C5H11NO2S (P21): theory against experiment

Volume. Calculations give 8.65 Å³/atom with r2SCAN+rVV10. In the lab it is 9.02 Å³/atom (diffraction).